{"compound": "Ta3Nb3As3Sb2P", "space_group": "C2", "system": "biaxial ε∥ = -2.25%, (001) plane", "method": "PET-MAD-S 1.6+D3(BJ) (machine-learned potential)", "strain energy per atom [meV atom⁻¹]": 23.14, "average in-plane stress (σxx + σyy)/2 (tensile > 0) [GPa]": -9.525}
{"compound": "Ga3AlP2As2", "space_group": "Pmm2", "method": "r2SCAN+D3(BJ)", "mean atomic volume [A^3/atom]": 21.2}
{"compound": "MgCd4Se2Te3", "space_group": "R3m", "system": "external pressure of 2 GPa", "method": "HSE06", "calculated energy gap [eV]": 1.28}
{"compound": "ordered ScSe0.5S0.5", "space_group": "R3m", "method": "WC", "electronic density of states near the Fermi level (within about 0.2 eV) [states/eV per atom]": 0.492, "average band velocity magnitude at EF [10⁵ m/s]": 2.963}
{"compound": "AgAlSe2", "space_group": "P-4m2", "system": "+2.4% biaxial strain in the (001) plane, other dimensions held", "method": "HSE06", "calculated energy gap [eV]": 1.66, "experiment": "unstrained AgAlSe2 (I-42d): band gap = 2.55 eV"}
{"compound": "PtPb2", "space_group": "Fm-3m", "method": "SCAN", "electronic density of states near the Fermi level (within about 0.2 eV) [states/eV per atom]": 0.445, "average band velocity magnitude at EF [10⁵ m/s]": 9.044}
{"compound": "Ca2GaIO6", "space_group": "R3", "method": "LC-ωPBE", "c33 [GPa]": 66.44, "c44 [GPa]": 28.52, "ν (Hill average)": 0.277, "isotropic aggregate VP [km s⁻¹]": 4.992, "S-wave velocity of the polycrystalline material [km s⁻¹]": 2.773, "Debye temperature from elastic constants [K]": 372.6}
{"compound": "orthorhombic B19 nitinol", "method": "optB86b-vdW", "electronic density of states near the Fermi level (within about 0.2 eV) [states/eV per atom]": 1.093, "average band velocity magnitude at EF [10⁵ m/s]": 2.687}
{"compound": "cubic titanium disulfide", "method": "PBEsol", "remark": "without LO-TO splitting", "highest Γ-point phonon frequency [cm⁻¹]": 381}
{"compound": "4H-zinc sulfide", "space_group": "P63mc", "method": "r2SCAN", "calculated energy gap [eV]": 2.76, "experiment": "band gap = 3.85 eV (4H)"}
{"compound": "AgSc2In", "space_group": "P4/mmm", "system": "keeping the MgSc2In lattice", "method": "LAK", "electronic density of states near the Fermi level (within about 0.2 eV) [states/eV per atom]": 0.877, "average band velocity magnitude at EF [10⁵ m/s]": 3.622}
{"compound": "Zn4Se2STe", "space_group": "Cm", "method": "r2SCAN", "low-frequency dielectric constant": 9.6}
{"compound": "CeCoSi3", "space_group": "Fmm2", "method": "LDA", "mean atomic volume [A^3/atom]": 15.4}
{"compound": "Cu3AuAg8", "space_group": "C2/m", "method": "EAM (force field)", "modulus of rigidity (Hill average) [GPa]": 36.86, "VRH Young's modulus [GPa]": 100.2, "frequency of the highest optical mode at Γ in the computed cell [cm⁻¹]": 190.3, "ν (Hill average)": 0.358, "isotropic aggregate VP [km s⁻¹]": 3.924, "S-wave velocity of the polycrystalline material [km s⁻¹]": 1.843}
{"compound": "Ge5SSe3Te", "space_group": "R3m", "method": "r2SCAN", "mean atomic volume [A^3/atom]": 24.0}
{"compound": "Cd4MgBeSe5Te", "space_group": "Cm", "method": "HSE06", "formation energy from the elements [eV atom⁻¹]": -0.80}
{"compound": "rock-salt ZrN", "space_group": "Fm-3m", "system": "-1.6% biaxial strain in the (110) plane", "method": "r2SCAN+SOC", "electronic density of states near the Fermi level (within about 0.2 eV) [states/eV per atom]": 0.313, "average band velocity magnitude at EF [10⁵ m/s]": 10.47, "intraband plasma frequency ωp (isotropic average) [eV]": 8.944, "product of resistivity and electron mean free path, averaged over directions [10⁻¹⁶ Ω m²]": 6.754, "experiment": "ZrN (Fm-3m): plasma energy = 8.08 eV (film, Drude-Lorentz fit to a published dielectric function)"}
{"compound": "HfWC", "space_group": "P31m", "method": "PBEsol", "electronic density of states near the Fermi level (within about 0.2 eV) [states/eV per atom]": 0.470, "modulus of rigidity (Hill average) [GPa]": 139.2, "VRH Young's modulus [GPa]": 354.7, "c11 [GPa]": 440.2, "c12 [GPa]": 163.2, "c13 [GPa]": 173.4}
{"compound": "PtPdNi2Si2", "space_group": "P4mm", "system": "-0.8% strain applied along the [001] axis", "method": "HSE06", "mean atomic volume [A^3/atom]": 12.4}
{"compound": "ZrTi2Pd3Zn6", "space_group": "Imm2", "method": "HISS", "calculated energy gap [eV]": 0.00}
{"compound": "rock salt aluminum nitride", "method": "AFQMC", "E_coh per atom [eV atom⁻¹]": 5.657, "experiment": "AlN (wurtzite, P63mc): cohesive energy = 5.8 eV per atom"}
{"compound": "TaHfV2N4", "space_group": "Pmm2", "method": "LDA", "electronic density of states near the Fermi level (within about 0.2 eV) [states/eV per atom]": 0.514}
{"compound": "InAuI2", "space_group": "C2/m", "method": "PBEsol", "frequency of the lowest Γ-point optical mode (negative values denote imaginary frequencies) [cm⁻¹]": 26.97}
{"compound": "TiGa2Al3", "space_group": "P-4m2", "method": "r2SCAN", "mean atomic volume [A^3/atom]": 16.6}
{"compound": "perovskite YRuO3", "method": "MS-PBEl", "remark": "doubtful: it includes the strain energy of another functional's geometry", "formation energy from the elements [eV atom⁻¹]": -2.15}
{"compound": "VCr3Ru4", "space_group": "Im-3m", "method": "PBEsol", "remark": "doubtful: the cell and its end members may not have kept one structure", "energy relative to the composition-weighted average of VRu and CrRu in their Pm-3m forms [meV atom⁻¹]": -14.82}
{"compound": "GeSiC2", "space_group": "P-4m2", "system": "+3% biaxial strain in the (001) plane", "method": "RS-DDH", "calculated energy gap [eV]": 2.52}
{"compound": "HgIn2Se4 (mercury indium selenide)", "space_group": "P-42m", "method": "HSE06", "mean atomic volume [A^3/atom]": 29.6, "experiment": "HgIn2Se4 (I-4): volume = 28.00 Å³/atom (diffraction)"}
{"compound": "SrPdZn2", "space_group": "R3m", "method": "r2SCAN", "electronic density of states near the Fermi level (within about 0.2 eV) [states/eV per atom]": 0.448, "average band velocity magnitude at EF [10⁵ m/s]": 6.951, "intraband plasma frequency ωp (isotropic average) [eV]": 5.701, "intraband plasma energy for polarisation parallel to the basal plane [eV]": 6.558, "product of resistivity and electron mean free path, averaged over directions [10⁻¹⁶ Ω m²]": 12.62, "in-plane ρλ product [10⁻¹⁶ Ω m²]": 10.06}
{"compound": "B2 PdAl", "space_group": "Pm-3m", "system": "sheared by +3.38% between the [110] and [001] axes", "method": "MACE-MPA-0 (machine-learned potential)", "strain energy per atom [meV atom⁻¹]": 3.943, "shear component of the stress tensor [GPa]": 2.608}
{"compound": "Li2H4O2BrI", "space_group": "Pmm2", "system": "+0.5% uniaxial strain along [001]", "method": "LDA", "strain energy per atom [meV atom⁻¹]": 0.040, "longitudinal stress in uniaxial tension (+) or compression (−) [GPa]": 0.200}
{"compound": "V2MoAl", "space_group": "Ama2", "method": "optPBE-vdW", "calculated energy gap [eV]": 0.00}